Calculated properties

crystal, symmetry, method, volume [Å³/atom], observed
Al2ZnY3, "P-3m1, No. 164", PBEsol, 22.4, -
MoV2Ti, "Fm-3m, No. 225", PBEsol, 14.2, -
TaAsTe, Immm, PBEsol, 20.5, -
SnAgFrCl6, "P312, No. 149", r2SCAN, 35.6, -
Pb6SSe5, "C2/m, No. 12", MACE-MPA-0 (machine-learned potential), 29.7, -
SnGe3, Imm2, PBEsol, 25.6, -
Ag3Au2Mg2, "C2/m, No. 12", r2SCAN, 17.4, -
α-Pt3Nb, -, PET-OMat-S (machine-learned potential), 16.0, Pt3Nb (P21/m): volume 15.35 Å³/atom (diffraction)
Ba2CuAuO4, P4/mmm, GAM, 18.3, -
Ti2Se5S, Pm, rev-vdW-DF2, 20.7, -
TiNiAl2, P3m1, PBEsol, 14.3, -
Ni3Au2CuSn6, P-31m, r²SCAN+rVV10, 18.7, -
PdK2Te2, "Immm, No. 71", LDA, 29.9, -
ScPO3, "R3m, No. 160", SevenNet-0 (machine-learned potential), 14.5, -
Sc2IrAgAl4, Pm, SevenNet-l3i5 (machine-learned potential), 17.7, -
AgSrTeF, "P4/nmm, No. 129", PET-MAD-S 1.6 (machine-learned potential), 22.8, -